First-principles data

compound	symmetry	theory	result	lab value
Na4Zn2SnGe	Amm2, No. 38	r2SCAN	density of states at the Fermi level with spin-orbit coupling 0.07 per eV per atom	-
IrPt5Zn6	P2/m	r2SCAN	average volume per atom 14.1 Å³ per atom	-
K3Ti2TaO8	P-3m1, No. 164	r2SCAN	mh* (ab plane) 2.4 m_e; c-axis hole mass mh,c 2.6 m_e	-
C15H17N5S2	P-1, No. 2	r²SCAN+rVV10	nearest-neighbour H–N distance 1.04 Å; nearest-neighbour C–H distance 1.08 Å; nearest-neighbour C–N distance 1.31 Å; C–C nearest-neighbor distance 1.38 Å; nearest-neighbour C–S distance 1.67 Å	-
C9H14Br2O2	P-1, No. 2	r²SCAN+rVV10	number of 4p electrons per bromine atom in filled states 5.1; band center ε_4p − E_VBM of occupied Br states -1.32 eV	-
Cu3Si	Pmmm, No. 47	r2SCAN	mean Cu Bader volume 11.3 Å³; mean Si Bader volume 13.2 Å³	-
AgMoF6	P-1	r²SCAN+U	elastic tensor component C11 20.7 GPa; elastic tensor component C12 8.4 GPa; elastic tensor component C13 11.4 GPa; elastic tensor component C22 19.0 GPa; elastic tensor component C23 13.0 GPa; elastic tensor component C33 20.3 GPa	-
NiRu3As4	Pm, No. 6	r2SCAN	Bader partial charge averaged over Ni sites 0.20 e; Bader partial charge averaged over Ru sites 0.02 e; Bader partial charge averaged over As sites -0.07 e	-
C16H16BLiO20	I-4, No. 82	r²SCAN+rVV10	elastic tensor component C11 20.8 GPa; elastic tensor component C12 10.5 GPa; elastic tensor component C13 8.1 GPa; elastic tensor component C33 15.4 GPa; elastic tensor component C44 8.1 GPa; elastic tensor component C66 11.3 GPa	-
La5Sc4	I4/mmm, No. 139	r2SCAN	bulk modulus B 32 GPa	-
V4ZnGaC2	P-6m2, No. 187	r2SCAN	principal component of the electric field gradient at the zinc site -6.69 ×10²¹ V/m²; Zn quadrupolar asymmetry parameter ηQ 0.00; magnitude of the Zn quadrupole coupling constant 19.7 MHz; frequency of the uppermost Zn NQR line 5.92 MHz; principal component of the electric field gradient at the gallium site -13.3 ×10²¹ V/m²; Ga quadrupolar asymmetry parameter ηQ 0.00	-
InCrO3	R-3	r²SCAN+U	Cr local moment 2.47 Bohr magnetons	InCrO3 (Pnma): ordered moment 2.5 μB (for Cr, at 1.5 K, by neutron diffraction, on a polycrystal)